Calculations on a (100)-oriented surface of CrGdO3 (Pnma) (thickness t = 11.0 Å) with PBEsol (remark: not the ground state) yield a mean nearest-neighbour (NN) spacing of 1.995 angstrom, a geometric slab thickness excluding atomic radii of 10.07 angstrom and a closest atom–atom distance of 1.865 angstrom.
With TASK, we obtain for a (110)-oriented surface of As2BeGe (I-42d) (thickness t = 3.8 Å) an EA of 4.10 eV.
Experimentally, La2NiO6Ti (P21/c) has an ordered moment of 2.05 μB (for Ni, 1.5 K, neutron powder diffraction). With HISS, we obtain for La2NiO6Ti (R-3) (remark: not the ground state) a largest local magnetic moment (spin contribution) of 1.760 μB.
Experiment gives Mg2O4Si (forsterite, Pnma) an optical gap of 7.5 eV (single crystal, onset of absorption, possibly excitonic, band gap may be higher, optical transmission). With TASK, we obtain for Mg2O4Si (P-3m1) a computed width of the largest electronic gap close to E_F of 7.420 eV and a computed E_gap (HOMO-LUMO) of 7.420 eV.
Calculations on a (11-20)-oriented surface of CuInSc (P63/mmc) (thickness t = 4.5 Å) with HISS yield a computed band gap E_g of 0.00 eV.
Calculations on neutral Va(Mo) in MoTaW2 (F-43m) (vs. pure elements, 32 atoms/cell) with r2SCAN yield a defect formation enthalpy ΔH_f of 3.94 eV.
With MACE-MPA-0 (machine-learned potential), we obtain for a (001)-oriented surface of tetragonal CsO4Tc (thickness t = 13.9 Å) a surface energy per unit area of 0.20 J/m².
Calculations on Zr substituting for Ta (site 2 of 3) in TiTa5C3 (R3) (1 in 20) with r2SCAN yield a ΔE_sub of 0.45 eV.
Calculations on neutral Va(Ga) (site 2 of 3) in Al3Ga3N5P (Pm) (24-site supercell) with r2SCAN yield an average outward displacement of the defect's nearest neighbors of -0.104 angstrom and a largest displacement of a host atom of 0.508 angstrom.
With PBEsol, we obtain for BiLaO6SrZr (R3) a computed band gap E_g of 3.27 eV.
With PET-MAD-S 1.6 (machine-learned potential), we obtain for AgAuNb10 (C2/m) a bulk elastic modulus of 146 GPa.
With PET-OMat-S (machine-learned potential), we obtain for neutral Al(P) (site 1 of 5) in Al2In4NP5 (Pm) (vs. pure elements, 24 atoms/cell) a defect formation enthalpy ΔH_f of 3.30 eV.
Calculations on a (11-20)-oriented surface of InLaPdPt (P-6m2) (thickness t = 4.6 Å) with PBEsol yield a surface energy per unit area of 1.11 J/m².
Calculations on IrMn2Si (F-43m) with mBEEF (remark: doubtful) yield an electronic DOS in a window of about ±0.4 eV centered on the Fermi energy of 0.504 states/eV per atom, an electron spin polarization in an energy window around E_F of 98.52 % and a largest local magnetic moment (spin contribution) of 3.303 μB.
Calculations on Pt3S3Se2Te3Ti (Cm) with rev-vdW-DF2 yield an electronic DOS in a window of about ±0.4 eV centered on the Fermi energy of 0.278 states/eV per atom and a mixing enthalpy with respect to Cm TiPt3S3Se5 and Cm TiPt3S3Te5 of 5.530 meV/atom.
Calculations on a neutral Ge vacancy in HfGeSiN4 (I212121) (28-atom cell, from the pure elements) with r2SCAN (remark: doubtful: the cell, or its vacuum, may be too small for this result) yield a defect formation enthalpy ΔH_f of 5.87 eV.
Calculations on ordered BaSn0.75Ge0.25O3 (P1) with SevenNet-0+D3(BJ) (machine-learned potential) yield a Hill shear modulus of 25.32 GPa, a polycrystalline Young's modulus (Hill) of 64.70 GPa, an ω_max(Γ) of the simulation cell of 738.2 cm^-1, a Poisson's ratio (Hill) of 0.278, a polycrystalline P-wave velocity of 3.962 km s⁻¹ and a polycrystalline transverse sound velocity of 2.198 km s⁻¹.
Calculations on neutral Va(B) (site 2 of 2) in B3Cd5ClO9 (Cm) (vs. pure elements, 36 atoms/cell) with r2SCAN yield a defect formation enthalpy ΔH_f of 8.79 eV.
Calculations on a (001)-oriented surface of AgSe2Y (P212121) (thickness t = 13.6 Å) with r2SCAN yield an EA of 4.48 eV.
Calculations on O(S) in GeS (R3m) (sublattice concentration 1/16) with PBEsol yield a ΔE_sub of -0.89 eV.
With PBEsol+DMFT, we obtain for Sr(Ba) (site 2 of 2) in Ba3FeO9Sn2 (P-3m1) (sublattice concentration 1/9) a largest long-lived d-shell local moment in the paramagnetic state of 3.946 μB and a largest instantaneous d-shell magnetic moment of 4.081 μB.
With r2SCAN, we obtain for neutral Va(Hf) (site 1 of 2) in Hf2N4ScZr (P2/m) (vs. pure elements, 32 atoms/cell) a defect formation enthalpy ΔH_f of 2.77 eV.
Calculations on a (11-20)-oriented surface of AuCoIn2Sb2 (R-3m) (thickness t = 8.9 Å) with PBEsol yield a surface energy per unit area of 0.79 J/m².
With optB86b-vdW, we obtain for Ir(Co) in AlCo2Si2 (P-3m1) (sublattice concentration 1/18) (remark: doubtful: it includes the strain energy of another functional's geometry) a ΔE_sub of 0.23 eV.
Calculations on CuC4N2H4Cl2 (C2/m) with r²SCAN+D3(BJ)-ATM (remark: doubtful) yield a reciprocal of the direction-averaged inverse hole effective mass of 1.896 m0.
Calculations on Li2MgSe4Zr (P2/m) with TASK yield a CBM effective mass of 0.48 m0.
Calculations on neutral Va(Hf) (3-fold site) in C3GeHf4 (P63/mmc) (vs. pure elements, 48 atoms/cell) with r2SCAN (remark: doubtful) yield a defect formation enthalpy ΔH_f of 5.39 eV.
With r2SCAN, we obtain for Nb(Mn) (next to 7 Al and 5 Mn) in gamma2-Al8Mn5 (sublattice concentration 1/10) (remark: doubtful) an electronic DOS in a window of about ±0.4 eV centered on the Fermi energy of 0.541 states/eV per atom, an electron spin polarization in an energy window around E_F of -22.73 %, a cell spin magnetic moment of 19.16 μB and a largest local magnetic moment (spin contribution) of 3.440 μB.
Calculations on a (110) film of Pt3Cu (about 10 Å thick ({100} on the underlying cubic axes), with Ti for the outermost Pt) with PBEsol yield an electron work function of 4.16 eV.
With PET-OMAD-S (machine-learned potential), we obtain for PtAg (R-3m) a volume per atom of 15.6 Å3/atom.
With PBEsol, we obtain for a (001)-oriented surface of AgAu2Pd6 (C2/m) (thickness t = 7.9 Å) an electron work function of 4.85 eV.
With N12, we obtain for the (100) surface of YCuBi2 (P4/nmm) (6.7 Å film) an electronic DOS in a window of about ±0.2 eV centered on the Fermi energy of 0.475 states/eV per atom.